cubic Pt5CuS8 (F-43m) | GGA-PBEsol | net magnetic moment μ: 0.00 μ_B/atom
gupeiite (Fe3Si) | r²SCAN | site magnetic moment (max.): 2.65 Bohr magnetons | volume magnetization μ0M: 1.72 T | magnitude of the spin polarisation of the Fermi-level density of states: 40 % | energy of the lowest non-ferromagnetic order relative to the ferromagnetic state: 80 meV per magnetic atom [measured: ordered moment 1.2 μB (for Fe), saturation magnetisation 1.24 T]